Calculated properties

| crystal | symmetry | case | theory | remark | result | lab value |
|---|---|---|---|---|---|---|
| Pd₄Ge | Cmmm | - | PET-MAD-S 1.6 (machine-learned potential) | without LO-TO splitting | highest-frequency Γ mode without LO–TO splitting 239 1/cm | - |
| beta-cristobalite silica | I4̄2d | substitutional bismuth impurity at the silicon site, 25% Bi | MGGAC | - | total spin moment m_s of the cell 0.999 μB; largest local spin magnetic moment μ_spin 0.283 μB | - |
| ordered ScSe₀.₅S₀.₅(112̄0) surface | R3m | 5.5 Å film | r²SCAN+rVV10 | - | surface energy per unit area 1.30 J/m^2 | - |
| Sc8C3NS3 | R-3m | neutral S interstitial, 30-atom cell | r²SCAN+D3(BJ) | - | electronic density of states near the Fermi level (within about 0.4 eV) 0.216 states/eV per atom | - |
| TiMnPtAl | F4̄3m | substitutional iridium impurity at the platinum site, 1 in 8 | mTASK | doubtful: the moment doesn't fit the electron count, so bands are partly filled on this k-mesh | total spin moment m_s of the cell 30.33 μB; largest local spin magnetic moment μ_spin 4.311 μB | - |
| ThOHCl | R3̄m | 2D sheet, 1 layer | rVV10 | doubtful | hole effective mass (harmonic mean over directions) 1.808 mₑ | - |
| Y₃Ag₂Al(110) surface | P4/mmm | 7.5 Å film | PBEsol | - | work function φ 3.47 eV | - |
| Ca2CdAs2 | Cmc21 | - | r2SCAN | - | unit cell dimension a 4.308 Å; unit cell dimension b 16.42 Å; unit-cell edge length c 7.208 Å | a = 4.316, b = 16.506, c = 7.142 Å (296 K, diffraction, on the paper's own axes) |
| IrPt₁₁Pd₈Si₁₀ | C2 | - | r2SCAN | - | electronic density of states near the Fermi level (within about 0.4 eV) 0.359 states/eV per atom | - |
| Ru₂Al₃ | I4/mmm | substitutional germanium impurity at the ruthenium site, 1 in 10 | r2SCAN | - | electronic density of states near the Fermi level (within about 0.4 eV) 0.292 states/eV per atom | - |
| aluminum niobate | P2₁2₁2 | - | SCAN | doubtful: it includes the strain energy of another functional's geometry | formation energy -3.11 eV/atom | - |
| Ba₂SeH₂(101̄1) surface | P3̄m1 | 10.4 Å film | r2SCAN | - | surface energy per unit area 0.69 J/m^2 | - |